First-principles data

We ran r2SCAN on Ga8Al4AsPSb10 [Cm] and found that its volume is 27.8 Å³/atom. We ran PBEsol on WIrCoCu [F-43m] (at 4 GPa) and found that its lattice constant a is 5.904 Å, its density is 16.09 g/cm³, its mean distance to the nearest neighbour is 2.556 Å, its shortest distance from Ir to its first shell of neighbours is 2.556 Å, its longest distance from Ir to its first shell of neighbours is 2.556 Å and its change in volume is -1.356 %. We ran r2SCAN on Al2GaScO6 [P-3m1, #164] (+1.5% uniaxial strain along [0001]) and found that its mean transverse strain is -0.362 %. When HfCuNS [R-3m, #166] is calculated with PBEsol, the mean electron mass is 0.79 m_e. When In3Ag13 [Amm2, #38] is calculated with MACE-MPA-0 (machine-learned potential), the lowest optical phonon at the zone centre (negative if imaginary) is 53.38 cm⁻¹. We ran PBEsol on 4H-ZnS [P63mc] (-1% uniaxial strain along [0001]) and found that its volume is 19.1 Å³/atom. When unstrained ZnS (4-layer polytype, P63mc) is measured, the volume is 19.81 Å³/atom (diffraction). We ran PBEsol on Mo2Ti2Nb3 [R-3m, #166] (on the lattice of Nb3W2Mo2) and found that its density of states within about 0.2 eV of the Fermi level is 1.174 states/eV per atom. We ran mBEEF on AlTaNi2 [P4/mmm] and found that its calculated band gap is 0.00 eV. Experiment gives AlTaNi2 (Heusler, Fm-3m) a band gap of 0 eV (a metal, no gap). We ran PBEsol on NbTa2S4 [Pm, #6] and found that its density of states within about 0.4 eV of the Fermi level is 0.386 states/eV per atom. We ran PBEsol on D03 Mn3Ge (remark: doubtful) and found that its density of states within about 0.2 eV of the Fermi level is 0.735 states/eV per atom, its mean Fermi velocity is 1.910 10⁵ m/s, its spin polarisation near the Fermi level is 86.55 % and its largest spin moment on one atom is 2.570 μB. Experiment gives Mn3Ge (D0_19, P63/mmc) an ordered moment of 2.4 μB (for Mn, 77 K, composition Mn3.4Ge). We ran optPBE-vdW on Sn6AgCo [R-3, #148] and found that its calculated band gap is 0.00 eV. When CrTi2N [R3m, #160] is calculated with MACE-MPA-0 (machine-learned potential) (remark: without LO-TO splitting), the top optical phonon is 505 cm-1.